W2Mo2Si7Ge (space group I4mm), at 4.5 GPa | HSE06 | DOS within ~0.4 eV of E_F 0.064 states/eV per atom
AgCuSb (space group F-43m), -4.5% biaxial strain in the (001) plane, other dimensions held | PET-OMAD-S (machine-learned potential) | lowest optical phonon frequency at Γ (imaginary shown as negative) 126.9 cm⁻¹
ordered Mg₀.₅Cd₀.₂₅Zn₀.₂₅O (space group P-4m2), +0.5% uniaxial strain along [001] | r2SCAN | mean strain normal to the load axis -0.216 %
copper(I) dicyanamide (space group Cmcm) | r2SCAN+D3(BJ) (remark: doubtful) | a 3.372 Å; vs lab value: a = 3.563, b = 6.111, c = 15.259 Å (293 K, powder X-ray diffraction, on the paper's own axes)